Calculated properties

GW (G0W0@PBE) run on BN [F-43m], +3% uniaxial strain along [110] finished: calculated E_gap = 5.6 eV [observed: unstrained BN (zincblende, F-43m): band gap = 6.4 eV (300 K, indirect)]
optB88-vdW run on delafossite copper gallium oxide [R-3m, no. 166] finished: calculated E_gap = 1.0 eV [observed: band gap = 2.55 eV (powder, optical absorption)]
HSEsol run on rock-salt lead selenide [Fm-3m, no. 225], (001)-plane biaxial strain: -0.8% finished: calculated E_gap = 0.6 eV [observed: unstrained PbSe (NaCl type, Fm-3m): band gap = 0.26 eV (at L)]
r²SCAN run on Ba2NCl [R-3m, no. 166] finished: calculated E_gap = 1.3 eV